## orthorhombic Ti3VSi4 (Pmmm, orthorhombic), -3% biaxial strain parallel to (010)
DFT-PBE results
lattice parameter a: 3.428 angstrom
b: 4.389 angstrom
lattice parameter c: 7.332 angstrom
calculated density: 4.619 g/cm^3
mean nearest-neighbour distance: 2.498 angstrom
distance from vanadium to the closest atom in its first coordination shell: 2.478 angstrom

## CdZn3O4 (Amm2), -1% biaxial strain in the (001) plane
DFT-PBE results
lattice parameter a: 3.313 angstrom
b: 6.681 angstrom
lattice parameter c: 9.698 angstrom
calculated density: 5.764 g/cm^3
mean nearest-neighbour distance: 2.023 angstrom
distance from zinc to the closest atom in its first coordination shell: 1.970 angstrom

## trigonal ordered Ga0.5Al0.5N (P3m1, trigonal), +2.25% biaxial strain parallel to (0001)
DFT-PBE results
lattice parameter a: 3.243 angstrom
lattice parameter c: 5.088 angstrom
calculated density: 4.469 g/cm^3
mean nearest-neighbour distance: 1.939 angstrom
distance from gallium to the closest atom in its first coordination shell: 1.978 angstrom
first-shell Ga bond distance (max.): 1.989 angstrom

## trigonal ordered In0.5Ga0.5S0.25Se0.75 (P3m1, trigonal), +1% uniaxial deformation along [1-100]
PBE+D3(BJ) results
lattice parameter a: 3.878 angstrom
lattice parameter c: 16.13 angstrom
calculated density: 5.076 g/cm^3
mean nearest-neighbour distance: 2.543 angstrom
distance from indium to the closest atom in its first coordination shell: 2.621 angstrom
first-shell In bond distance (max.): 2.626 angstrom

## lautite (CuAsS), +0.75% biaxial strain parallel to (001)
DFT-PBEsol results
lattice parameter a: 11.35 angstrom
b: 3.786 angstrom
lattice parameter c: 5.319 angstrom
calculated density: 4.957 g/cm^3
mean nearest-neighbour distance: 2.268 angstrom
distance from sulfur to the closest atom in its first coordination shell: 2.260 angstrom
experiment: CuAsS (Pnma): a = 11.347, b = 3.753, c = 5.453 Å (298 K, diffraction, on the paper's own axes); unstrained CuAsS (lautite, Pna21): density = 4.9 g/cm³

## trigonal ZrTa2C3 (P-3m1, trigonal)
DFT-PBEsol results
lattice parameter a: 3.189 angstrom
lattice parameter c: 7.828 angstrom
calculated density: 11.78 g/cm^3
mean nearest-neighbour distance: 2.240 angstrom

## orthorhombic Co4Pt2TiNiAl8 (Imm2, orthorhombic)
DFT-PBE results
lattice parameter a: 6.561 angstrom
b: 7.975 angstrom
lattice parameter c: 8.031 angstrom
calculated density: 7.495 g/cm^3
mean nearest-neighbour distance: 2.496 angstrom
distance from nickel to the closest atom in its first coordination shell: 2.435 angstrom

## VSnS4, freestanding sheet, -1% in-plane uniaxial strain perpendicular to the shortest lattice vector
DFT-PBEsol results
lattice parameter a: 3.410 angstrom
b: 6.159 angstrom
mean nearest-neighbour distance: 2.393 angstrom
vertical height h between the lowest and highest atoms: 2.881 angstrom
distance from sulfur to the closest atom in its first coordination shell: 2.350 angstrom
first-shell S bond distance (max.): 2.568 angstrom

## thallium(I) oxide (Tl2O), freestanding sheet
DFT-r2SCAN results
lattice parameter a: 3.522 angstrom
mean nearest-neighbour distance: 2.540 angstrom
vertical height h between the lowest and highest atoms: 3.042 angstrom

## trigonal Ag2NiO2F (P-3m1, trigonal)
PBE+U results
lattice parameter a: 3.053 angstrom
lattice parameter c: 18.07 angstrom

## monoclinic ordered In0.625Ga0.375Te (C2, monoclinic)
DFT-PBEsol results
lattice parameter a: 11.57 angstrom
b: 6.961 angstrom
lattice parameter c: 11.66 angstrom
calculated density: 6.380 g/cm^3
mean nearest-neighbour distance: 2.808 angstrom
∠(a, c) of the conventional cell: 90.28 deg

## rhombohedral ordered Si0.5Ge0.2Sn0.3 (R3m, rhombohedral), P = 6 GPa
DFT-PBEsol results
lattice parameter a: 3.971 angstrom
lattice parameter c: 49.58 angstrom
calculated density: 4.721 g/cm^3
mean nearest-neighbour distance: 2.403 angstrom
distance from germanium to the closest atom in its first coordination shell: 2.390 angstrom
first-shell Ge bond distance (max.): 2.577 angstrom

## CoPd4Ga2 (Pnma)
DFT-PBE results
lattice parameter a: 5.483 angstrom
b: 3.904 angstrom
lattice parameter c: 19.01 angstrom

## hexagonal ordered NiP0.5As0.5 (P-6m2, hexagonal), +3% biaxial strain parallel to (0001)
DFT-PBEsol results
lattice parameter a: 3.602 angstrom
lattice parameter c: 4.791 angstrom
calculated density: 6.889 g/cm^3
mean nearest-neighbour distance: 2.367 angstrom
distance from nickel to the closest atom in its first coordination shell: 2.334 angstrom
first-shell Ni bond distance (max.): 2.457 angstrom

## triclinic La3Co5HfO14 (P1, triclinic)
PBE+U results
lattice parameter a: 5.212 angstrom
b: 8.231 angstrom
lattice parameter c: 8.268 angstrom

## 15R-ZnS (R3m), at 3 GPa
DFT-PBEsol results
lattice parameter a: 3.741 angstrom
lattice parameter c: 45.93 angstrom
calculated density: 4.361 g/cm^3
mean nearest-neighbour distance: 2.292 angstrom
distance from sulfur to the closest atom in its first coordination shell: 2.291 angstrom
first-shell S bond distance (max.): 2.296 angstrom
experiment: ZnS (15R, R3m) at ambient pressure: a = 3.82, c = 46.8 Å (hexagonal axes); ZnS (phase not stated) at ambient pressure: density = 4 g/cm³ (powder, typical pigment grade)

## SnSTe (P3m1), at 2 GPa
PBE+D3(BJ) results
lattice parameter a: 3.852 angstrom
lattice parameter c: 23.20 angstrom
calculated density: 6.202 g/cm^3
mean nearest-neighbour distance: 2.756 angstrom
distance from tellurium to the closest atom in its first coordination shell: 2.901 angstrom
first-shell Te bond distance (max.): 2.937 angstrom

## orthorhombic HfNb3Si4 (Pmmm, orthorhombic), P = 16 GPa
DFT-PBEsol results
lattice parameter a: 3.522 angstrom
b: 4.444 angstrom
lattice parameter c: 7.423 angstrom
calculated density: 8.141 g/cm^3
mean nearest-neighbour distance: 2.550 angstrom
distance from silicon to the closest atom in its first coordination shell: 2.536 angstrom

## Hf2TiVO8 (C2/m)
DFT-PBEsol results
lattice parameter a: 9.334 angstrom
b: 6.171 angstrom
lattice parameter c: 4.664 angstrom
calculated density: 7.217 g/cm^3
mean nearest-neighbour distance: 1.961 angstrom
∠(a, c) of the conventional cell: 90.64 deg

## tetragonal Sr2TiMnO6 (P4/mmm, tetragonal)
DFT (LDA) results
remark: not the ground state
lattice parameter a: 3.815 angstrom
lattice parameter c: 7.567 angstrom
calculated density: 5.639 g/cm^3
mean nearest-neighbour distance: 2.038 angstrom
distance from oxygen to the closest atom in its first coordination shell: 1.844 angstrom
first-shell O bond distance (max.): 1.939 angstrom

## hexagonal CrMoCN (P-6m2, hexagonal), P = 2 GPa
DFT-PBEsol results
lattice parameter a: 2.762 angstrom
lattice parameter c: 10.82 angstrom
calculated density: 8.083 g/cm^3
mean nearest-neighbour distance: 2.053 angstrom
distance from carbon to the closest atom in its first coordination shell: 2.026 angstrom
first-shell C bond distance (max.): 2.155 angstrom

## cubic PtCuAl (F-43m, cubic)
DFT-PBE results
lattice parameter a: 5.868 angstrom
calculated density: 9.387 g/cm^3
mean nearest-neighbour distance: 2.541 angstrom

## orthorhombic hydrogen iodide (HI) (Cmc21, orthorhombic)
rev-vdW-DF2 results
remark: doubtful
lattice parameter a: 6.781 angstrom

## rhombohedral Li3Fe3NbO8 (R-3m, rhombohedral), +1.5% uniaxial deformation along [0001]
DFT-PBE results
lattice parameter a: 6.020 angstrom
lattice parameter c: 15.13 angstrom
calculated density: 4.293 g/cm^3
mean nearest-neighbour distance: 2.062 angstrom
distance from niobium to the closest atom in its first coordination shell: 1.995 angstrom
first-shell Nb bond distance (max.): 1.995 angstrom

## orthorhombic Fe3PtNi8 (Pmmm, orthorhombic), -1.5% biaxial strain parallel to (100)
DFT-PBEsol results
lattice parameter a: 3.601 angstrom
b: 3.489 angstrom
lattice parameter c: 10.42 angstrom
calculated density: 10.55 g/cm^3
mean nearest-neighbour distance: 2.439 angstrom
distance from nickel to the closest atom in its first coordination shell: 2.418 angstrom

## orthorhombic ordered Mg0.375Cd0.375Zn0.25O (Pmm2, orthorhombic)
DFT-PBE results
lattice parameter a: 3.146 angstrom
b: 8.994 angstrom
lattice parameter c: 6.418 angstrom
calculated density: 6.117 g/cm^3
mean nearest-neighbour distance: 2.150 angstrom

## cubic ScPdZnAl (F-43m, cubic)
DFT-PBE results
lattice parameter a: 6.398 angstrom
calculated density: 6.182 g/cm^3
mean nearest-neighbour distance: 2.770 angstrom

## In2GaP2As (P-3m1)
DFT (LDA) results
lattice parameter a: 3.782 angstrom
lattice parameter c: 9.361 angstrom
calculated density: 6.245 g/cm^3
mean nearest-neighbour distance: 2.650 angstrom

## FeCoSi4 (R-3m), -1.2% uniaxial strain along [1-100]
DFT-PBEsol results
lattice parameter a: 3.750 angstrom
lattice parameter c: 18.58 angstrom
calculated density: 4.958 g/cm^3
mean nearest-neighbour distance: 2.307 angstrom
distance from iron to the closest atom in its first coordination shell: 2.310 angstrom
first-shell Fe bond distance (max.): 2.320 angstrom

## tetragonal Ba3ZrTi2O9 (P4/mmm, tetragonal)
DFT-PBEsol results
lattice parameter a: 4.063 angstrom
lattice parameter c: 12.10 angstrom
calculated density: 6.176 g/cm^3
mean nearest-neighbour distance: 2.163 angstrom
distance from oxygen to the closest atom in its first coordination shell: 1.946 angstrom
first-shell O bond distance (max.): 2.132 angstrom

## tetragonal NiAl7 (I4/mmm, tetragonal), +1.2% biaxial strain parallel to (001)
DFT-PBEsol results
lattice parameter a: 3.968 angstrom
lattice parameter c: 15.49 angstrom
calculated density: 3.371 g/cm^3
mean nearest-neighbour distance: 2.708 angstrom
distance from nickel to the closest atom in its first coordination shell: 2.675 angstrom
first-shell Ni bond distance (max.): 2.806 angstrom

## Ti2W5 (Fmmm)
DFT-PBEsol results
lattice parameter a: 3.146 angstrom
b: 4.485 angstrom
lattice parameter c: 31.11 angstrom
calculated density: 15.36 g/cm^3
mean nearest-neighbour distance: 2.716 angstrom
distance from tungsten to the closest atom in its first coordination shell: 2.705 angstrom